Computed values

DFT-r2SCAN predicts that InCuSiTe4 (space group No. 82) has a calculated smallest direct gap of 1.358 eV.
DFT-HSE06 gives CsBrF6 (space group R-3m) a calculated smallest direct gap of 5.418 eV.
DFT-PBEsol gives stannite-type AZTS (remark: doubtful: the gap is so narrow that the bands may be crossed or inverted) a calculated smallest direct gap of 0.118 eV.
In the lab, unstrained Si3N4 (cubic spinel, Fd-3m) shows a band gap of 4.8 eV (powder, soft X-ray absorption and emission spectroscopy). PBE0@PBE gives willemite-II trisilicon tetranitride ((001) plane strained biaxially by +0.5%) a calculated smallest direct gap of 6.409 eV.